r²SCAN+U+rVV10 gives monoclinic Cd1 I7 Mn1 W1 (space group No. 5) a theoretical least direct gap of 2.36 eV.

DFT (PBE) gives rhombohedral Ba1 Cs1 I6 Lu1 (space group No. 146) a theoretical least direct gap of 3.42 eV.

HSE06 hybrid DFT predicts that orthorhombic B1 K1 Na2 O3 (space group No. 59) has a theoretical least direct gap of 3.94 eV.

HSE06 hybrid DFT predicts that rhombohedral Cd3 Cs1 La1 Te5 (space group No. 160) has a theoretical least direct gap of 1.86 eV.

HSE06 hybrid DFT gives rhombohedral CaZr(BO3)2 (calcium zirconium borate) (space group No. 167) a theoretical least direct gap of 6.31 eV.

HSE06 hybrid DFT gives monoclinic F6 In1 Na2 Tl1 (space group No. 7) a theoretical least direct gap of 5.76 eV.

r²SCANh predicts that triclinic Lu10 Mg3 O24 Ti3 (space group No. 2) has a theoretical least direct gap of 4.14 eV, a density of 8.52 g/cm³ and an energy above competing phases of 38 meV/atom.

HSE06 hybrid DFT predicts that K2Ga3 (space group I4/mmm) has a theoretical least direct gap of 0.88 eV.

HSE06 hybrid DFT gives rhombohedral As1 B1 O3 (space group No. 161) a theoretical least direct gap of 5.37 eV.

HSE06 hybrid DFT gives hexagonal Ba1 Pd1 S3 (space group No. 194) a theoretical least direct gap of 0.96 eV.

HSE06 hybrid DFT gives cubic Rb3VO4 (rubidium orthovanadate) (space group No. 217) a theoretical least direct gap of 5.54 eV.

HSE06 hybrid DFT predicts that hexagonal Lu1 S2 Tl1 (space group No. 194) has a theoretical least direct gap of 2.90 eV.

HSE06 hybrid DFT predicts that Fr2CsTe2 (space group R-3m) has a theoretical least direct gap of 2.05 eV.

HSE06 hybrid DFT gives rhombohedral As2 Cl9 Cs3 (space group No. 160) a theoretical least direct gap of 4.09 eV.

HSE06 hybrid DFT predicts that Rb2NiPdF6 (space group I4/mmm) has a theoretical least direct gap of 3.37 eV and a density of 4.64 g/cm³.

HSE06 hybrid DFT predicts that rhombohedral TlBiTe2 (thallium bismuth telluride) (space group No. 166) has a theoretical least direct gap of 0.67 eV.

DFT (PBE) predicts that monoclinic Mn2 Na1 Ni1 O6 (space group No. 8) has a theoretical least direct gap of 0.47 eV.

HSE06 hybrid DFT gives hexagonal RbF (rubidium fluoride) (space group No. 194) a theoretical least direct gap of 7.56 eV. Experiment gives RbF (Fm-3m) a band gap of 10.0 eV (approximate value).

r2SCAN meta-GGA predicts that cubic LaAlO3 (space group Pm-3m) has a theoretical least direct gap of 4.14 eV. Measurements on LaAlO3 (R-3c) find a band gap of 5.6 eV (single crystal, optical measurement).

HSE06 hybrid DFT predicts that TlAuI2 (space group I41/amd) has a theoretical least direct gap of 2.85 eV.

HSE06 hybrid DFT gives monoclinic Br7 Ir3 Te1 (space group No. 8) a theoretical least direct gap of 2.23 eV.

HSE06 hybrid DFT gives tetragonal ordered K0.6Na2.4IF2 (space group No. 123) a theoretical least direct gap of 4.78 eV.

r²SCAN+rVV10 predicts that orthorhombic Cd1 Cs1 Cu1 Te2 (space group No. 67) has a theoretical least direct gap of 2.29 eV.

HSE06 hybrid DFT predicts that rhombohedral Ac1 Bi1 O1 Te2 (space group No. 166) has a theoretical least direct gap of 1.47 eV.